DFT results

## orthorhombic NaNH<sub>2</sub>
DFT-r2SCAN results
calculated energy band gap: 2.4 eV

## RhGaO<sub>3</sub> (P6<sub>3</sub>/mmc)
DD-r2SCANH with spin-orbit coupling results
calculated energy band gap: 3.6 eV

## RhPtSBr<sub>5</sub> (P-1)
DFT-HSE06 results
calculated energy band gap: 1.8 eV

## SnMg<sub>2</sub>Se<sub>4</sub> (Pnma)
DFT-HSE06 results
calculated energy band gap: 2.4 eV

## delta-AlO<sub>2</sub>H (Pmn2<sub>1</sub>)
DFT-HSE06 results
calculated energy band gap: 7.9 eV

## CuZnGaTe3 (C2221)
DFT-HSE06 results
calculated energy band gap: 1.5 eV

## XeCl<sub>2</sub> (I4/mmm)
DFT-HSE06 results
calculated energy band gap: 4.3 eV

## AsP (Pnma)
vdW-DF-cx results
calculated energy band gap: 0.0 eV
experiment: P0.5As0.5 (alloy, Cmce): band gap = 0.26 eV (absorption edge from polarised infrared reflection)

## BeYbSi (P6<sub>3</sub>/mmc)
DFT-r2SCAN results
calculated energy band gap: 0.0 eV

## In<sub>2</sub>S<sub>3</sub> (I4<sub>1</sub>md)
DD-r2SCANH with spin-orbit coupling results
calculated energy band gap: 3.7 eV
experiment: In2S3 (I41/amd): band gap = 2.1 eV

## Re<sub>2</sub>Y<sub>2</sub>I (R-3m)
r2SCAN+rVV10 results
calculated energy band gap: 0.0 eV

## rock-salt CsH (Fm-3m)
DFT-HSE06 results
calculated energy band gap: 3.2 eV
experiment: band gap = 4.4 eV (at zero pressure)